Computed values

GGA-PBEsol run on rhombohedral AlBiO3 finished: theoretical min. direct gap = 2.925 eV
HSE run on HfZr2TiO8 in I-4 finished: theoretical min. direct gap = 5.196 eV
GGA-PBE run on fluorite-type SiO2 in Fm-3m, No. 225 finished: theoretical min. direct gap = 2.051 eV; vs lab value: SiO2 (P42/mnm): optical gap = 8.75 eV (single crystal, 290 K, optical absorption threshold)
HSE run on GaBAs2 in R3m finished: theoretical min. direct gap = 1.005 eV
HSE06@PBE run on PbO, atomically thin sheet, uniaxially strained in-plane by +3%, normal to a shortest lattice vector, remaining dimensions unchanged finished: theoretical min. direct gap = 3.411 eV
HSE06@PBE run on K2Se3 in Cmc21, No. 36, -2% biaxial strain parallel to (010) finished: theoretical min. direct gap = 1.397 eV
GGA-PBE run on AlSb in F-43m finished: theoretical min. direct gap = 1.288 eV; vs lab value: smallest direct gap = 2.22 eV (300 K)
GLLB-SC run on Na2Bi2SO3 in Imm2, No. 44, 4 GPa finished: theoretical min. direct gap = 2.839 eV
HSE run on GeSSe, atomically thin sheet, lattice fixed to that of SnSSe finished: theoretical min. direct gap = 1.145 eV
HSE06@PBE run on Ge3Si3N8 in C2, No. 5, lattice fixed to that of Zr3Si3N8 finished: theoretical min. direct gap = 2.659 eV
rVV10 run on zinc-blende GaN in F-43m, at 1.5 GPa finished: theoretical min. direct gap = 1.445 eV; vs lab value: GaN (zincblende, F-43m) at ambient pressure: band gap = 3.3 eV (low temperature)
HSE run on ScTaO4 in P-4m2, No. 115 finished: theoretical min. direct gap = 4.404 eV
r²SCAN run on Cd2SeTe in P3m1, No. 156, +3% biaxial strain parallel to (0001), zero out-of-plane strain finished: theoretical min. direct gap = 0.619 eV
HSE06@PBE run on NaReS4 in I41/amd, No. 141 finished: theoretical min. direct gap = 1.136 eV
DFT-LDA run on SnBiSbTe4, atomically thin sheet, uniaxially strained in-plane by +3%, normal to a shortest lattice vector, remaining dimensions unchanged finished: theoretical min. direct gap = 0.785 eV
GGA-PBEsol run on Zn3HgTe4 in P63mc, No. 186 finished: theoretical min. direct gap = 0.662 eV
HSE06@PBE run on InGa2Al3P6 in Pm, No. 6, +1% biaxial strain parallel to (010) finished: theoretical min. direct gap = 2.140 eV
DFT-LDA run on ferroelectric LiTaO3 in R3c finished: theoretical min. direct gap = 3.711 eV; vs lab value: smallest direct gap = 4.9 eV (298 K)
GGA-PBE run on TiSiO4 in Cmmm, No. 65, -0.75% uniaxial strain parallel to [100] finished: theoretical min. direct gap = 1.060 eV
GGA-PBEsol run on ZrCl4 in P2/c, +0.75% shear strain between [010] and [001] finished: theoretical min. direct gap = 3.530 eV
HSE06@PBE run on MgZnO2 in Cm finished: theoretical min. direct gap = 3.886 eV; vs lab value: MgZnO2 (alloy, P63mc): band gap = 4.5 eV (film)
r²SCAN run on CaCO3 in Pnma, No. 62, +0.8% biaxial strain parallel to (001) finished: theoretical min. direct gap = 5.481 eV
GGA-PBEsol run on wurtzite MgTe, +1% uniaxial strain parallel to [1-100] finished: theoretical min. direct gap = 2.354 eV; vs lab value: unstrained MgTe (β, wurtzite, P63mc): band gap = 3.49 eV (direct)
r²SCAN run on In3ScN4 in P3m1, No. 156, lattice fixed to that of In3AlN4 finished: theoretical min. direct gap = 1.032 eV
GGA-PBE run on willemite-II Si3N4 in I-43d, No. 220 finished: theoretical min. direct gap = 4.179 eV; vs lab value: Si3N4 (cubic spinel, Fd-3m): band gap = 4.8 eV (powder, soft X-ray absorption and emission spectroscopy)
HSE run on GeBiSbS4, sheet finished: theoretical min. direct gap = 0.733 eV
optB88-vdW run on Ge2Bi2Te5 in Cm, +2% biaxial strain in the (010) plane finished: theoretical min. direct gap = 0.386 eV
DFT-LDA run on PbCdS2 in R-3m, No. 166, lattice fixed to that of PbZnS2 finished: theoretical min. direct gap = 1.274 eV
rSCAN run on ZrSiC2 in P3m1, No. 156 finished: theoretical min. direct gap = 1.397 eV
HSE06@PBE run on MgZnSi2N4 in P21, -1.5% uniaxial strain along [001] finished: theoretical min. direct gap = 5.323 eV
HSE06@PBE run on TaSbO5 in Cmcm, No. 63, 1.5 GPa finished: theoretical min. direct gap = 2.902 eV
HSE06@PBE run on Sn3SiC4 in P-43m, No. 215, -0.5% biaxial strain parallel to (001) finished: theoretical min. direct gap = 2.370 eV